Calculated properties

hybrid DFT (HSE06) predicts that In2Ga2Sb3As (#156) (-1.5% biaxial strain in the (0001) plane) has a density of states within about 0.2 eV of the Fermi energy of 0.034 states/eV per atom, a strain energy of 4.725 meV atom⁻¹ and an average in-plane stress (tensile positive) of -1.699 GPa.

hybrid DFT (HSE06) gives wurtzite InSb (-4.5% biaxial strain in the (0001) plane) a calculated minimum direct band gap of 0.338 eV, a strain energy of 47.59 meV atom⁻¹ and an average in-plane stress (tensile positive) of -5.102 GPa. Measurements on unstrained InSb (zinc blende, F-43m) find a band gap of 0.23 eV (literature experimental data extrapolated to 0 K).

vdW-DF3-opt2 predicts that Ge4RuP4 (#1) (-3% biaxial strain in the (001) plane) has a strain energy of 23.20 meV atom⁻¹ and an average in-plane stress (tensile positive) of -6.995 GPa.

hybrid DFT (HSE06) predicts that Cs4AuLiAs2 (C2/m) has a calculated minimum direct band gap of 1.689 eV.

PET-OMat-S (machine-learned potential) gives Sn7S2Se2Te3 (#166) an incompressibility of 46 GPa.

DFT-LDA gives L12 VRh3 a calculated bandgap of 0.00 eV.

r2SCAN+rVV10 predicts that V2W (#139) has an atomic volume of 14.0 A^3/atom.

RPA@r2SCAN predicts that Sr3MgO4 (#65) has a ΔHf of -2.86 eV per atom.

hybrid DFT (HSE06) predicts that PbHg2ZnTe4 (P-4m2) (remark: without LO-TO splitting) has a highest optical phonon frequency at Γ of 168 cm-1.

hybrid DFT (HSE06) predicts that modified-fluorite RuO2 (remark: without LO-TO splitting) has a highest optical phonon frequency at Γ of 633 cm-1. Experimentally, RuO2 (rutile, P42/mnm) has a highest zone-centre phonon of 716 cm⁻¹ (single crystal, B2g, highest of Raman-active modes only, Raman scattering).

DFT (PBEsol) predicts that MgMoN2 (P63/mmc) (+2.4% biaxial strain in the (11-20) plane) has an atomic volume of 9.9 A^3/atom. Experimentally, unstrained MgMoN2 (P63/mmc) has a volume of 9.68 Å³/atom (298 K, diffraction).

hybrid DFT (HSE06) predicts that gamma-MoC (+2% biaxial strain in the (0001) plane, other dimensions held) has a calculated bandgap of 0.00 eV. Measurements on unstrained MoC (phase not stated) find a band gap of 0 eV (a metal, no gap).